Calculated properties

With PBE, we obtain for K$_{2}$LiBO$_{3}$ [C2] a ρ of 2.42 g/cm3, an E$_{hull}$ (compound itself excluded from the hull) of -10 meV per atom and an energy of cohesion of 4.76 eV per atom. As measured, K2LiBO3 (C2) has a density of 2.5 g/cm³ (single crystal, calculated from the measured cell, X-ray diffraction).
With PBE+D3, we obtain for antimony(V) chloride [P6$_{3}$/mmc] a net magnetic moment μ of 0.00 μB/atom.
With r²SCAN+rVV10, we obtain for RbLiHfF6 [F-43m] a ΔH$_{f}$ of -3.69 eV per atom.
Calculations on Cs$_{5}$GdS$_{4}$ [P$\bar{4}$m2] with PBE yield a ΔH$_{f}$ of -1.31 eV per atom.
With r2SCAN, we obtain for Co3Os2Si [P63/mmc] a ΔH$_{f}$ of -0.01 eV per atom.
Calculations on Mn$_{2}$InO$_{4}$ [R3m] with r²SCAN+U yield a ρ of 5.61 g/cm3 and an E$_{hull}$ (compound itself excluded from the hull) of 26 meV per atom.
Calculations on ZrRhGe [Pnma] with r2SCAN yield an elastic shear modulus of 86 GPa and an elastic modulus of 223 GPa.
With PBE, we obtain for Zr$_{3}$Ni$_{3}$Sb$_{4}$ [I$\bar{4}$3d] a V/N of 19.1 A^3/atom. In the lab, it shows a volume of 18.60 Å³/atom (295 K, diffraction).
Calculations on SmZn$_{2}$Ge$_{2}$ [I4/mmm] with the free ion's multiplets yield an effective magnetic moment of the free f ion at 300 K of 1.6 Bohr magnetons.
Calculations on WMoRu$_{2}$ [Pmm2] with r2SCAN yield a ρ of 13.58 g/cm3, an E$_{hull}$ (compound itself excluded from the hull) of 187 meV per atom, an energy of cohesion of 6.39 eV per atom and an electronic DOS g(E$_{F}$) of 0.71 per eV per atom.
With r²SCAN+rVV10, we obtain for La$_{2}$AgInSe$_{3}$S$_{2}$ [Cmc2$_{1}$] a ρ of 6.19 g/cm3, an E$_{hull}$ (compound itself excluded from the hull) of 54 meV per atom and an energy of cohesion of 4.72 eV per atom.
With r2SCAN, we obtain for SrGd$_{2}$Al$_{2}$O$_{7}$ [I4/mmm] a net magnetic moment μ of 0.00 μB/atom.
With HSE06, we obtain for RbPaSe3 [P63/mmc] a theoretical bandgap energy of 1.29 eV.
With r²SCAN+U+rVV10, we obtain for Rb$_{3}$Fe$_{2}$Cl$_{9}$ [P6$_{3}$mc] a ΔH$_{f}$ of -1.63 eV per atom.
Calculations on trigonal Li3LuP2 [P-3m1] with r2SCAN yield a net magnetic moment μ of 0.00 μB/atom.
With r²SCAN+rVV10, we obtain for HgTi$_{2}$N$_{2}$Cl$_{4}$ [P2$_{1}$/c] a ΔH$_{f}$ of -1.52 eV per atom.
Calculations on BaCu$_{6}$O$_{8}$ [Cmmm] with r2SCAN yield a net magnetic moment μ of 0.00 μB/atom.
With HSE06, we obtain for o-B$_{6}$S a theoretical direct band gap of 3.97 eV.
Calculations on NaLiN [I4/mmm] with r²SCAN+rVV10 yield a net magnetic moment μ of 0.14 μB/atom.
Calculations on CsAuO [I4/mmm] with r2SCAN yield a ρ of 7.09 g/cm3, an E$_{hull}$ (compound itself excluded from the hull) of -76 meV per atom and an energy of cohesion of 3.26 eV per atom. Experiment gives CsAuO (tetragonal, KAgO type, I-4) a density of 7.26 g/cm³ (directly measured density).
With r2SCAN, we obtain for α-copper(II) pyroarsenate (remark: the crystal is unstable) an energy required to liberate one O$_{2}$ molecule of 2.26 eV per molecule.
With r2SCAN, we obtain for TiCuH [P4/nmm] a net magnetic moment μ of 0.00 μB/atom.
With r2SCAN, we obtain for CsMnVS4 [I-4] a V/N of 28.6 A^3/atom.
Calculations on Sr$_{2}$As$_{2}$O$_{3}$Se$_{2}$ [Fdd2] with r2SCAN yield a ΔH$_{f}$ of -1.81 eV per atom.